GGA-PBE run on Zr2SSe2Te, sheet, biaxially strained in plane by +1% (remark: doubtful) finished: density of states N(E) averaged over approximately EF ± 0.2 eV = 0.103 states/eV per atom
GGA-PBEsol run on KBe2BO3F2 (#155), under uniaxial strain of +0.8% in the [11-20] direction (remark: doubtful) finished: hole eff. mass (directional harmonic avg.) = 2.562 m_e
GGA-PBE run on CuAlCr4S8 (#216), under uniaxial strain of +1% in the [111] direction finished: average volume per atom = 18 Å³ per atom
HSE06@PBE run on 3C-silicon carbide (#216), under uniaxial strain of -1.2% in the [001] direction finished: theoretical direct gap Eg,dir = 5.780 eV [lab value: unstrained SiC (cubic, F-43m): smallest direct gap 6.0 eV (300 K)]
r2SCAN+D3(BJ) run on In2TeP (#74), 4 GPa finished: lattice parameter a = 6.855 Å, b = 7.014 Å, cell length c = 8.070 Å, calculated density = 6.646 g cm⁻³, mean nearest-neighbour distance = 2.732 Å, smallest first-neighbour distance of phosphorus = 2.670 Å
GGA-PBE run on Sr2TiRuO6 (#123) finished: heat of formation = -2.5 eV/atom
r²SCAN run on ordered AlP0.5As0.5 (#160) finished: CBM effective mass = 0.32 m_e
GGA-PBE run on WMoO6 (P21/m), +3% biaxial strain in the (001) plane finished: average volume per atom = 15 Å³ per atom
GGA-PBEsol run on HfSe2 (I41/amd) finished: lowest optical phonon frequency at Γ (imaginary shown as negative) = -44.76 cm^-1
WC run on CaInCo2Al8 (Cmmm) (remark: doubtful: it includes the strain energy of another functional's geometry) finished: heat of formation = -0.3 eV/atom
GGA-PBEsol run on ordered W0.8Mo0.2 (#87) finished: density of states N(E) averaged over approximately EF ± 0.2 eV = 0.487 states/eV per atom
GGA-PBEsol run on BaHfO2S (#123) finished: CBM effective mass = 0.38 m_e
mBJ run on Cu2FeGeS4 (#42), shear strain of +1.5% between the [010] and [001] directions finished: theoretical band gap Eg = 0.7 eV
HSE06@PBE run on wurtzite cadmium sulfide finished: theoretical direct gap Eg,dir = 2.191 eV [lab value: band gap 2.42 eV (hexagonal)]
GGA-PBE run on Ba2AlTaO6 (barium aluminum tantalate) (#123) finished: calculated density = 7.303 g cm⁻³, mean nearest-neighbour distance = 2.148 Å, lattice parameter a = 4.032 Å, cell length c = 8.090 Å, average of the 6 shortest interatomic distances from the Al site = 2.029 Å
optB88-vdW run on YPbAsI2 (#187) finished: average volume per atom = 45 Å³ per atom
GGA-PBE run on CoAgNi2 (#191), in the unit cell of CoAgCu2 finished: total magnetic moment per atom = 0.7 μ_B/atom
MACE-MPA-0 (machine-learned potential) run on CoVO4 (#65) finished: average volume per atom = 10 Å³ per atom
PET-OMAD-S (machine-learned potential) run on ordered In0.5Ga0.5S (#140), initialized in the P4/ncc phase (remark: doubtful: it includes the strain energy of another functional's geometry) finished: ΔE relative to P-6m2 = -22.69 meV per atom
CHGNet 0.3.0 (machine-learned potential) run on yavapaiite-type BaGeP2O8 (C2/m), -3% uniaxial strain along [100] finished: average volume per atom = 13 Å³ per atom [lab value: unstrained BaGeP2O8 (C2/m): volume 12.95 Å³/atom (293 K, diffraction)]
GGA-PBE run on alpha-cristobalite SiO2 (P41212), +2.4% uniaxial strain along [100], other dimensions held finished: CBM effective mass = 0.82 m_e [lab value: SiO2 (amorphous): electron mass 0.5 m_e (film, tunnelling effective mass, thermally grown thin oxide, Fowler-Nordheim tunnelling)]
LDA run on rocksalt nickel oxide (remark: doubtful) finished: lattice parameter a = 4.049 Å, calculated density = 7.475 g cm⁻³, mean nearest-neighbour distance = 2.024 Å [lab value: a = 4.18 Å (NaCl type, phase in directionally solidified NiO-Gd2O3 eutectic, X-ray diffraction), density 6793 kg/m³ (NaCl type)]
WC run on Y2Cl3 (C2/m) finished: theoretical band gap Eg = 0.7 eV [lab value: optical gap 1.14 eV (at room temperature, from optical reflectance, on a pressed powder)]
HSE run on Sn2ZrTiO6 (#25) finished: theoretical direct gap Eg,dir = 2.677 eV